NiIn2Te4 [P-3m1, trigonal] was studied in r²SCAN, where its shear modulus equals 12 GPa and its Young's modulus equals 31 GPa.

Within r²SCAN, Zn3Sc2N4 [P4/mmm] is found to have a volume of 14 Å³ per atom.

NiPd5 [P-6m2, hexagonal] was studied in r²SCAN, where its energy of formation equals 0.0 eV per atom.

Within r²SCAN, La5Cu2As [P21/c, monoclinic] (no spin) is found to have an energy of formation of -0.5 eV per atom.

The (011) surface of Mn2Co4SiAs [P21/m] was studied in r²SCAN, where its surface energy equals 1.0 J/m².

Pt5Ge(110) [C2/m, monoclinic] was studied in r²SCAN, where its surface energy equals 1.5 J/m².

Within r²SCAN, Be3SiO4 [C222, orthorhombic] is found to have a shear modulus of 112 GPa and a Young's modulus of 274 GPa.

Within r2SCANh, barium titanium sulfide [Pnma, orthorhombic] is found to have a volume of 24 Å³ per atom. Measurements on BaTiS3 (P63/mmc) find a volume of 22.92 Å³/atom (diffraction).